Computed values

ScBa2SbO6 (P4/mmm, tetragonal), neutral native O interstitial (O_i), 40-atom cell by HSE06 -> calculated widest gap near the Fermi level 2.216 eV, calculated gap between filled and empty levels 2.216 eV; vs experiment: undoped ScBa2SbO6 (Fm-3m): band gap 4.2 eV (powder, diffuse reflectance)
CrF2 (P2_1/c, monoclinic), under -1.2% of biaxial strain in the (100) plane by r²SCANh -> calculated widest gap near the Fermi level 3.152 eV, calculated gap between filled and empty levels 3.152 eV, largest spin moment on one atom 3.095 μB; vs experiment: unstrained CrF2 (distorted rutile, P21/c): ordered moment 3.96 μB (for Cr)
ordered W0.5Mo0.5O3 (P4mm, tetragonal) by r2SCAN -> calculated widest gap near the Fermi level 0.434 eV, calculated gap between filled and empty levels 0.434 eV
ordered Sn0.2Si0.8C (P3m1, trigonal), neutral antisite Si on the C sublattice (Si_C) (site 2 of 5), 40-atom cell by HSE06@PBE -> calculated widest gap near the Fermi level 1.124 eV, calculated gap between filled and empty levels 1.124 eV